[GLLB-SC] α-PbO2-type tin dioxide: calculated band gap E_g = 3.14 eV [measured: SnO2 (Pbcn): band gap = 3.74 eV (film, optical transmission)]
[HSEsol] germanium-I (remark: doubtful: the step to a band edge, which was taken from another method's bands, may not hold here): calculated band gap E_g = 0.72 eV
[r²SCAN] ZnSnBr6, sheet, +4% biaxial strain in its plane: calculated band gap E_g = 2.42 eV
[HSE06] In4Te2SeS [P3m1]: calculated band gap E_g = 0.51 eV